## Hf6C5 (space group C2/m)
a learned potential, Reuss's bound at 300 K, on a structure that the potential relaxed and DFT didn't results
MLFF Reuss bound on the bulk modulus at T = 300 K: 207.1 GPa

## orthorhombic FeCo5 (space group #65), face: (1 9 1)
DFT (r2SCAN) results
relative area of the {191} form in the equilibrium morphology: 17 %

## trigonal Ni31Si12(10-10) surface (space group #150), NSP calculation
DFT (r2SCAN) results
E_surf: 2.1 J m-2

## tetragonal Sc5Co4Ag (space group #123)
r2SCAN+rVV10 results
site magnetic moment (max.): 1.24 Bohr magnetons
net magnetization: 0.00 T
abs(P(E_F)): 0.00 %
ferromagnetic stabilization energy relative to the lowest competing magnetic order: -11 meV per magnetic atom

## orthorhombic Ba2Ta2O7 (space group #63), scandium incorporated on the tantalum sublattice (Sc_Ta)
r2SCAN, against HSE06's band edges results
donor ionisation energy (E_C − E_D): 2.76 eV
acceptor transition level relative to the valence band maximum: 2.21 eV
energy separation between the deepest defect level and the nearest band edge: 2.19 eV

## Mg2GeSiP4 (space group I-4)
DFT (r2SCAN) results
calculated density: 2.64 g/cm^3
ΔE vs. competing phases: 1 meV per atom
cohesion energy: 3.65 eV per atom

## Na2Ta4O11 (space group R-3c)
DFT (r2SCAN) results
calculated density: 7.69 g/cm^3
ΔE vs. competing phases: -7 meV per atom
cohesion energy: 6.83 eV per atom
experiment: density 7.706 g/cm³ (natrotantite, calculated from X-ray cell)

## orthorhombic Sr2PdGe3(010) surface (space group #69)
DFT (r2SCAN) results
E_surf: 1.0 J m-2

## rhombohedral Ni3Ir2 (space group #166)
DFT (r2SCAN) results
ΔE_f: 0.0 eV per atom

## monoclinic Sc6N5 (space group #12)
DFT (r2SCAN) results
B_0: 175 GPa

## Ca2PtTiO6 (space group P21/c), neutral O vacancy, O-rich
DFT (r2SCAN) results
E_form: 2.8 eV

## monoclinic Al2Te2Se (space group #9)
DFT (r2SCAN) results
volume per atom: 31 Å³ per atom

## trigonal MgZrCl6 (space group #163)
r2SCAN+rVV10 results
volume per atom: 25 Å³ per atom

## SrAl2S4 (space group Cccm)
an estimate of Ce³⁺'s light (PBEsol ΔSCF and a learned potential's force constants) results
estimated Stokes shift for trivalent cerium: 0.17 eV
est. emission FWHM per band (Ce³⁺ doublet, 300 K): 160 meV

## Pr2Zr3O8Cl2 (space group Pbcn)
DFT (r2SCAN) results
shear modulus: 40 GPa
elastic modulus: 100 GPa

## Pt2Si (space group I4/mmm), interstitial F
DFT (r2SCAN) results
remark: for that concentration alone
binding energy E_b of one inserted F atom: -0.03 eV

## Na12Co4(CO3)4(PO4)3(SeO4) (space group P1)
r2SCAN+U results
remark: the magnetic order is undecided
site magnetic moment (max.): 2.61 Bohr magnetons
net magnetization: 0.10 T
ferromagnetic stabilization energy relative to the lowest competing magnetic order: -10 meV per magnetic atom

## tetragonal Gd2VO4(AsO4) (space group #119)
DFT (r2SCAN) results
ΔE_f: -2.9 eV per atom

## cubic Ti3Zn2O(221) surface (space group #213)
DFT (r2SCAN) results
remark: on the Zn side of (221), with the saddle 0.29 eV below the gas
r2SCAN H2(g) dissociative chemisorption barrier: 0 eV

## triclinic Li4Ge5O12(001) surface (space group #2)
DFT (r2SCAN) results
E_surf: 0.9 J m-2

## rhombohedral Ti4V7MoO28 (space group #146)
DFT (r2SCAN) results
volume per atom: 16 Å³ per atom

## orthorhombic TaMoB3(010) surface (space group #63)
the study of adsorption in HSE06+D4 (starting from r2SCAN's structures) results
sulfur adsorption energy E_ads at the HSE06-D4 level: -2.25 eV

## trigonal Al35MoN36 (space group #156)
HSEsol results
calculated band gap: 1.7 eV

## trirutile MgSb2O6
DFT (r2SCAN) results
r2SCAN high-frequency relative permittivity: 3.82

## orthorhombic CaBi2Ta2O9 (space group #36)
G₀W₀@r2SCAN results
calculated QP gap at the G0W0 level: 4.72 eV

## tetragonal MgHgSi2P4 (space group #82)
r2SCAN+rVV10 results
calculated density: 4.05 g/cm^3
cohesion energy: 3.63 eV per atom

## Sb5Se5S2 (space group P1), (10-1) surface
DFT (r2SCAN) results
E_surf: 0.2 J m-2

## monoclinic Ag4SnSe5(001) surface (space group #14)
r2SCAN+rVV10 results
ionisation energy: 5.8 eV

## MgHfO3 (space group R3c), (11-20) surface
band alignment in G0W0 (on r2SCAN's bands) results
remark: about 0.4 eV less on a face of like energy
IP (G0W0, most stable surface): 9.06 eV
G0W0 electron affinity of the most stable surface: 1.34 eV

## monoclinic La2AlGe2 (space group #15)
r2SCAN+rVV10 results
site magnetic moment (max.): 0.12 Bohr magnetons
net magnetization: 0.06 T
abs(P(E_F)): 9 %
ferromagnetic stabilization energy relative to the lowest competing magnetic order: 7 meV per magnetic atom

## Sn7Ge16RuO48 (space group P1)
DFT (r2SCAN) results
calculated density: 5.01 g/cm^3
ΔE vs. competing phases: 90 meV per atom
cohesion energy: 4.88 eV per atom

## orthorhombic Bi2SeS5 (space group #63)
r2SCAN+rVV10 results
ΔE_f: -0.1 eV per atom